Ge2PSc6Te3 (010) surface [C2/m], film 5.9 angstroms in thickness
functional: LDA
density of states within about 0.2 eV of the Fermi energy: 0.949 states/eV per atom

1T-titanium diselenide
functional: LDA
density of states within about 0.4 eV of the Fermi energy: 0.377 states/eV per atom

scheelite-type lutetium orthovanadate [I4_1/a], lanthanum substitutional on vanadium (La_{V}), x_La = 25%
functional: DD-RSH-CAM
theoretical energy separation between the highest filled and lowest empty states: 3.928 eV
total spin magnetic moment of the cell: 2 μ_B
maximum site-projected spin moment: 0.824 μ_B

CrCu2S4, 2D sheet
functional: PBEsol
ionization potential: 5.4 eV

Ga3In2P2Sb3 [Cm], cadmium substitutional on indium (Cd_{In}) (next to 2 P and 2 Sb), substituted fraction x = 1/6
functional: r²SCAN
a-axis length: 14.11 Å
b-axis length: 4.209 Å
c lattice constant: 10.42 Å
average distance from the impurity site to the 4 nearest atoms: 2.680 Å
volumetric strain based on volume per atom: -0.476 %

Ba2O6ReZn [Fm-3m], lead substitutional on barium (Pb_{Ba}), substituted fraction x = 1/8
functional: HSEsol
theoretical largest energy gap near the Fermi level: 1.764 eV
theoretical energy separation between the highest filled and lowest empty states: 0.670 eV
total spin magnetic moment of the cell: 4 μ_B
maximum site-projected spin moment: 0.771 μ_B

CdO8Zn7 [Pmm2], neutral missing zinc atom (v_{Zn}) (site 4 of 4), 32-atom supercell
functional: PBEsol
remark: doubtful: the moment doesn't fit the electron count, so bands are partly filled on this k-mesh
total spin magnetic moment of the cell: 1.429 μ_B
maximum site-projected spin moment: 0.266 μ_B

Mg5ZnO6 [P-4m2], (110) surface, 4.0 Å film
functional: HSEsol
remark: doubtful: it includes the strain energy of another functional's geometry
E_surf: 1.2 J m-2

SSe3Zr2 [Pmn2_1], 2D sheet, thickness 1 layer
functional: r2SCAN+rVV10
ionization potential: 6.1 eV

Ag4AlIn3Sr2 [P-4m2]
functional: optB88-vdW
density of states within about 0.4 eV of the Fermi energy: 0.502 states/eV per atom

A-site-ordered perovskite AgCu3O12V4
functional: r2SCAN+D3(BJ)
remark: doubtful: a missing or small moment may come from starting with too little spin, or none
density of states within about 0.4 eV of the Fermi energy: 0.376 states/eV per atom

Ca2FeMoO6 [P21/c], (010) surface, 5.5 Å film
functional: r²SCAN
E_vac − E_CBM: 3.2 eV

CHf3N2 [P4/mmm], zirconium substitutional on hafnium (Zr_{Hf}) (next to 2 C and 4 N), substituted fraction x = 1/24
functional: r²SCAN
substitution energy: 0.0 eV

Ag2Ca2Ge2La, (11-20) surface slab, thickness: approx. 11 Å, indexing: ordered cell, substitution: Li for outermost Ag
functional: HSEsol
density of states within about 0.2 eV of the Fermi energy: 0.350 states/eV per atom

AlCuGa4 [I4/mcm], indium substitutional on gallium (In_{Ga}), x_In = 12.5%
functional: LDA
density of states within about 0.4 eV of the Fermi energy: 0.320 states/eV per atom

HfO6SnSr2 [P2_1/c], zirconium substitutional on hafnium (Zr_{Hf}), substituted fraction x = 1/4
functional: HSE06
theoretical largest energy gap near the Fermi level: 6.006 eV
theoretical energy separation between the highest filled and lowest empty states: 6.006 eV

PRuSrZn (100) surface [P4/nmm], film 11.8 angstroms in thickness
functional: PBEsol
density of states within about 0.2 eV of the Fermi energy: 0.502 states/eV per atom

Bi4GeTe7 [P-3m1]
functional: HSE06
theoretical largest energy gap near the Fermi level: 0.964 eV
theoretical energy separation between the highest filled and lowest empty states: 0.964 eV
measured: band gap 0.21 eV (powder, temperature dependence of resistivity in the intrinsic region)

C2MgN4Zn [P2/m]
functional: PBEsol
ΔH_mix relative to MgCN2 (R-3m) and ZnCN2 (R-3m): 1.477 meV per atom

CaPt2Ga2 [I4/mmm], (100) surface, 4.1 Å film
functional: r²SCAN
remark: doubtful
density of states within about 0.2 eV of the Fermi energy: 0.582 states/eV per atom

O4SnZr [Pmma]
functional: MACE-MPA-0 (machine-learned potential)
atomic volume: 13 Å³/atom

AgCuPd3Sr [P6_3/mmc]
functional: r²SCAN
density of states within about 0.4 eV of the Fermi energy: 0.388 states/eV per atom
ΔH_mix relative to SrPd3Cu2 (P6/mmm) and SrPd3Ag2 (P6/mmm): 29.01 meV per atom

TiTa2Ge6 [C222], (001) surface, 20.2 Å film
functional: r²SCAN
density of states within about 0.2 eV of the Fermi energy: 0.532 states/eV per atom

C7Hf2Ta2V3 [R3m], nitrogen substitutional on carbon (N_{C}) (site 5 of 7), x_N = 4.76%
functional: r²SCAN
density of states within about 0.4 eV of the Fermi energy: 0.333 states/eV per atom

GeNi3PtSi3 [R3], aluminum substitutional on germanium (Al_{Ge}), substituted fraction x = 1/4
functional: r²SCAN
a-axis length: 6.485 Å
c lattice constant: 8.125 Å
average distance from the impurity site to the 13 nearest atoms: 2.650 Å
volumetric strain based on volume per atom: -0.712 %

MoRhTaTi [F-43m]
functional: optB86b-vdW
density of states within about 0.2 eV of the Fermi energy: 0.503 states/eV per atom
mean Fermi velocity ⟨vF⟩: 3.417 10⁵ m/s

NbS2Te2W [Cm], 2D sheet, thickness 1 layer
functional: rVV10
enthalpy of formation: -0.5 eV/atom

IrTe5 [C2/m]
functional: r²SCAN
a-axis length: 12.73 Å
b-axis length: 4.081 Å
c lattice constant: 7.734 Å
D_calc: 7.964 g/cm^3
average nearest-neighbor distance: 2.739 Å
angle β between the conventional lattice vectors a and c: 120.5 deg

In4Ga4N7As [Pm]
functional: BEEF-vdW
density of states within about 0.4 eV of the Fermi energy: 0.061 states/eV per atom

AgCo3Cu3 [R3m]
functional: PBEsol
atomic volume: 12 Å³/atom

HfMoO6Zr [Cm]
functional: r²SCAN
average bond length from Zr to its 7 closest atoms: 2.163 Å
average bond length from Hf to its 7 closest atoms: 2.144 Å

AlCrMn [I4mm], niobium substitutional on chromium (Nb_{Cr}), substituted fraction x = 1/9
functional: optB88-vdW
density of states within about 0.4 eV of the Fermi energy: 0.660 states/eV per atom